Computed values

1. magnesium hafnium zirconium nitride (MgHf<sub>2</sub>Zr<sub>3</sub>N<sub>6</sub>) (C2/m, no. 12): r²SCAN absorption of a small sphere in water (400 to 700 nm) 48 μm²/μm³, absorption of a small sphere in water (700 to 1350 nm) 3.6 μm²/μm³
2. Cr4Rh4Ir5 (I4/m), 193Ir Mössbauer spectrum: r²SCAN mean isomer shift against Ir metal 0.90 mm/s
3. C<sub>13</sub>H<sub>14</sub>Cl<sub>2</sub>N<sub>4</sub>OZn (P2/c, no. 13): r²SCAN+rVV10 shear modulus 5.7 GPa, Young's modulus 15.1 GPa, Poisson ratio 0.33, density 1.79 g/cm³, hydrostatic bulk modulus 14.4 GPa, universal anisotropy index 2.4
4. intermetallic BaAu<sub>10</sub>Al<sub>2</sub> (Fmmm, no. 69): r²SCAN reflectance (450 nm) 65 %, reflectance (550 nm) 70 %, reflectance (633 nm) 72 %, reflectance (650 nm) 71 %
5. intermetallic MgZr<sub>3</sub>Al (Cmcm, no. 63): r²SCAN plasma frequency 2.20 eV, rms Fermi velocity 2.38 ×10⁵ m/s, resistivity times mean free path 26.4 ×10⁻¹⁶ Ω m², lowest plasma frequency 1.54 eV, highest plasma frequency 2.70 eV, resistivity times mean free path along best axis 17.3 ×10⁻¹⁶ Ω m²
6. U2RuGa8 (P4/mmm): r²SCAN volume 18.6 Å³ per atom [lab value: volume 18.53 Å³/atom (diffraction)]
7. DyCo3P2 (Pmmn): r²SCAN electrons per atom (filled shells, Dy 5d) 2.5, band centre from the Fermi level (filled shells, Dy 5d) -3.48 eV, electrons per atom (filled shells, Co 3d) 7.9, band centre from the Fermi level (filled shells, Co 3d) -2.17 eV, electrons per atom (filled shells, P 3p) 3.7, band centre from the Fermi level (filled shells, P 3p) -5.13 eV
8. ytterbium gallium carbide (Yb<sub>3</sub>GaC) (Pm-3m, no. 221): r²SCAN log moment slope with log volume -0.72, hydrostatic bulk modulus 61.5 GPa
9. intermetallic UCdBi<sub>2</sub> (P4/mmm, no. 123): r²SCAN+rVV10 wavelength (dip in reflectance) 440 nm, reflectance (dip in reflectance) 49 %
10. Ta3MoS8 (Cm): HSE sizes of the largest moments within atomic spheres (Ta) 0.37 μB, sizes of the largest moments within atomic spheres (Mo) 0.12 μB
11. thallium strontium iodide (TlSr<sub>5</sub>I<sub>5</sub>) (C2/m, no. 12): r²SCAN+rVV10 electrons per atom (filled shells, Tl 6s) 1.6, band centre from the valence band top (filled shells, Tl 6s) -5.99 eV, electrons per atom (filled shells, Tl 6p) 4.3, band centre from the valence band top (filled shells, Tl 6p) -0.34 eV, electrons per atom (filled shells, I 5p) 5.7, band centre from the valence band top (filled shells, I 5p) -4.90 eV
12. GeRh<sub>5</sub>Sc<sub>2</sub>Si<sub>2</sub> (P4/mbm, no. 127): r²SCAN states at the Fermi level per eV per atom of its element (Sc 3d) 0.46, states at the Fermi level per eV per atom of its element (Rh 4d) 0.35, states at the Fermi level per eV per atom of its element (Ge 4s) 0.058, states at the Fermi level per eV per atom of its element (Ge 4p) 0.23, states at the Fermi level per eV per atom of its element (Si 3p) 0.14